Simulation summary

compound  space group  system  measured  method  result
rutile HfO2  P42/mnm  -  -  r²SCAN  weighted surface energy of the Wulff shape 1.48 J/m^2; percentage of total facet area from the dominant form in the equilibrium morphology 42 %; flatness of the equilibrium crystal shape 1; elongation of the crystal's equilibrium form 1.28; sphericity of the Wulff shape 0.92; formation energy at a particle size of 5 nm -3.611 eV atom⁻¹
Li1 N3 Zr2  P-3m1  -  -  r2SCANh  E_f -1.68 eV atom⁻¹
Nb6AgBi  P4/nmm  -  -  r²SCAN  magnetization M 0.00 μ_B/atom
Ba3 Ge5 Si1  P31m  -  -  r2SCAN+rVV10  E_f -0.60 eV atom⁻¹
As1 Co3 Ga1 Si1 Ta3  P212121  -  -  r²SCAN  bulk modulus 234 GPa
Be2 Y1  P6/mmm  face: (0 0 1)  -  r2SCAN+rVV10, with faces that a learned potential relaxed and DFT didn't  E_f (5 nm NP, from slabs relaxed by MLIP, not DFT) 0.225 eV atom⁻¹
Bi3Se2S2  C2/m  -  -  r2SCAN+rVV10  modulus of rigidity 8 GPa; modulus of elasticity 22 GPa
ordered Hg0.5Cd1.5OF2  Ibca  -  -  r2SCAN+rVV10  magnetization M 0.00 μ_B/atom
corundum-type V2O3  -  -  volume 9.86 Å³/atom (diffraction)  HSE06  cell volume per atom 10.1 Å³/atom
Zn16In2O19  Immm  -  -  r²SCAN  density ρ 6.11 g/cm³; energy above the convex hull of competing phases 77 meV/atom; cohesive energy 3.81 eV atom⁻¹
Al1 In2 Ni2  P-3m1  -  -  PBEsol  cell volume per atom 15.9 Å³/atom
Al1 Li1 Sb2 Se2 Sr3  P2/m  -  -  r²SCAN  E_f -1.50 eV atom⁻¹
orthorhombic BeSiN2  Pna21  -  -  evGW0  computed bandgap 7.58 eV
N4 Sr1 Zr3  R-3m  -  -  r²SCAN  cell volume per atom 13.2 Å³/atom
O20 Pb1 Sn9  P2/m  -  -  r2SCAN+rVV10  modulus of rigidity 92 GPa; modulus of elasticity 240 GPa
Cd15Zn16GaPTe31  Cm  -  -  HSEsol  magnetization M 0.00 μ_B/atom